Experiment gives unstrained Sr2SiO4 (P21/c) a refractive index of 1.722 (at 656 nm, least principal value, dispersion immersion method). We ran DFT-PBEsol on strontium orthosilicate (No. 139) (in the Ca2SiO4 lattice) and found that its lowest ω_opt(Γ) (< 0 if imaginary) is 172.4 cm^-1, its average electronic part of the relative permittivity is 3.882, its static refractive index n(0) averaged over directions is 1.970 and its linear birefringence (e-ray index minus o-ray index) is 0.014.

In the lab, unstrained CsBrF6 (R-3) shows a highest zone-centre phonon of 562 cm⁻¹ (powder, Raman). We ran DFT (LDA) on cesium hexafluorobromate (No. 166) (biaxially strained by +2.25% in the (11-20) plane, cell otherwise fixed) (remark: without LO-TO splitting) and found that its highest phonon wavenumber at q = 0 (without LO–TO splitting) is 548 cm^-1.

We ran hybrid DFT (HSE06) on Ca2RhCuGa (No. 44) and found that its density of electronic states g(E) within roughly 0.2 eV on either side of the Fermi level is 0.364 states/eV per atom.

We ran HLE17 on HfTiSi2O8 (C222) (-2.25% uniaxial strain along [010]) and found that its calculated direct band gap is 2.245 eV.

We ran DFT (r2SCAN) on BeCdO2 (No. 122) (uniaxial [100] strain of -1%) and found that its lattice parameter c is 7.746 Å, its crystallographic density D_x is 6.103 g/cm³, its mean distance to the closest neighbouring atom is 1.801 Å, its smallest first-neighbour distance of cadmium is 2.220 Å, its distance from cadmium to the furthest atom in its first coordination sphere is 2.225 Å and its average lateral strain is 0.461 %.

When ScMnAsO (No. 129) ((001)-plane biaxial strain: -0.5%) is calculated with r²SCAN+rVV10, the net spin moment is 0.84 μB per atom.

When Ti2Cr (No. 63) ((001)-plane biaxial strain: -0.5%) is calculated with DFT-PBEsol, the density of electronic states g(E) within roughly 0.2 eV on either side of the Fermi level is 1.366 states/eV per atom, the elastic strain energy is 0.249 meV atom⁻¹ and the average in-plane stress (tensile positive) is -0.944 GPa.

When NiAuBi3 (No. 11) is calculated with MACE-MPA-0 (machine-learned potential), the lowest ω_opt(Γ) (< 0 if imaginary) is 29.67 cm^-1.